DFT-r2SCAN predicts that rosiaite-type NiSb$_{2}$O$_{6}$ (6 GPa) has a mean atomic volume of 10.9 Å^3/atom.

BEEF-vdW predicts that HfTiGe$_{2}$O$_{8}$ [No. 44] ((001) biaxial strain, ε = +1.5%) has a mean atomic volume of 11.1 Å^3/atom.

MACE-MPA-0 (machine-learned potential) predicts that LiLa2FeO6 [R-3] (-1% biaxial strain in the (11-20) plane) (remark: not the ground state) has a mean atomic volume of 11.7 Å^3/atom.

PET-OMat-S (machine-learned potential) predicts that Ta2Ru [C2/m] has a mean atomic volume of 16.8 Å^3/atom.

r2SCAN+rVV10 predicts that Co$_{4}$Pd$_{3}$Ni$_{3}$ [No. 156] has a mean atomic volume of 12.0 Å^3/atom.

PET-MAD-S 1.6 (machine-learned potential) predicts that Ta5Sb [Cmmm] (at 0.5 GPa) has a mean atomic volume of 18.2 Å^3/atom.

r2SCAN+D3(BJ) predicts that C20H28Br2O4 [P21/c] (at 2 GPa) has a mean atomic volume of 8.4 Å^3/atom. As measured, C20H28Br2O4 (P21/c) at ambient pressure has a volume of 9.72 Å³/atom (100 K, diffraction).

r2SCAN+rVV10 gives Sn$_{5}$SiC$_{4}$ [No. 160] (4 GPa) a mean atomic volume of 16.3 Å^3/atom.

DFT-PBEsol gives Pb2ScBiSn2O9 [Cmmm] a mean atomic volume of 13.5 Å^3/atom.

DFT-HSE06 gives TaAl$_{2}$ [No. 62] a mean atomic volume of 16.0 Å^3/atom.

DFT (LDA) gives NbSi [No. 65] a mean atomic volume of 15.2 Å^3/atom.

DFT-PBEsol gives Sr$_{3}$CoBi$_{2}$O$_{9}$ [No. 164] a mean atomic volume of 13.7 Å^3/atom.

HSE12s+SOC gives HfV$_{2}$N [No. 129] a mean atomic volume of 12.6 Å^3/atom.

DFT-PBEsol gives LaYGeN$_{2}$O$_{2}$ [No. 156] a mean atomic volume of 16.6 Å^3/atom.

PET-OMat-S (machine-learned potential) predicts that LaNiRuAl2 [P4/nmm] has a mean atomic volume of 18.4 Å^3/atom.

MACE-MPA-0 (machine-learned potential) predicts that Sc$_{3}$Se$_{2}$S$_{2}$ [No. 12] has a mean atomic volume of 22.4 Å^3/atom.